DFT results

[DFT-r2SCAN] AgPbLaTeO6 (F-43m): mean atomic volume = 14 A^3/atom
[DFT (LDA)] copper gallium oxide (P3m1, #156): mean atomic volume = 12 A^3/atom [observed: CuGaO2 (R-3m): volume 11.32 Å³/atom (diffraction)]
[PBE+U] CuZn2Mn9O16 (C2): mean atomic volume = 11 A^3/atom
[DFT-PBE] Ti8BiO7 (Cmmm, #65), -1.2% biaxial strain in the (001) plane: mean atomic volume = 12 A^3/atom
[DFT-PBE] CuAlCr4S8 (F-43m): mean atomic volume = 18 A^3/atom
[MACE-MPA-0 (machine-learned potential)] cubic perovskite potassium bismuthate (Pm-3m, #221): mean atomic volume = 16 A^3/atom
[DFT (LDA)] ScIn2GaO6 (R3, #146), -0.8% uniaxial strain along [11-20]: mean atomic volume = 11 A^3/atom
[SevenNet-l3i5 (machine-learned potential)] Ba2PbSnSe6 (P4/mmm): mean atomic volume = 31 A^3/atom